When Ni₂Te [Cmcm, #63] (biaxially strained by +1% in the (010) plane) is calculated with rVV10 (remark: without LO-TO splitting), the highest-frequency Γ mode without LO–TO splitting is 253 1/cm.
When Ti₃Pt₂Si [P4/mmm, #123] is calculated with HSEsol (remark: without LO-TO splitting), the highest-frequency Γ mode without LO–TO splitting is 374 1/cm.
When Ta₂AlCo₅ [C222, #21] is calculated with r²SCAN (remark: without LO-TO splitting), the highest-frequency Γ mode without LO–TO splitting is 380 1/cm.
When double perovskite Ba₂ZnWO₆ (biaxially strained by +1.2% in the (110) plane) is calculated with PBEsol (remark: without LO-TO splitting), the highest-frequency Γ mode without LO–TO splitting is 796 1/cm. In experiments on unstrained Ba2ZnWO6 (Fm-3m), the highest zone-centre phonon is 822 cm⁻¹ (powder, Raman).
We ran r²SCAN on CsRb2Br3 [P-3m1] (remark: without LO-TO splitting) and found that its highest-frequency Γ mode without LO–TO splitting is 107 1/cm.
When InSbSeTe₂ [C2/m, #12] (ε_[010] = +2%, uniaxial) is calculated with r²SCAN+D3(BJ) (remark: without LO-TO splitting), the highest-frequency Γ mode without LO–TO splitting is 183 1/cm.
When BaLaPd₂ [P4/mmm, #123] is calculated with PET-MAD-S 1.6 (machine-learned potential) (remark: without LO-TO splitting), the highest-frequency Γ mode without LO–TO splitting is 130 1/cm.
We ran HSE06 on AuAg₄ [I4/m, #87] (remark: without LO-TO splitting) and found that its highest-frequency Γ mode without LO–TO splitting is 143 1/cm.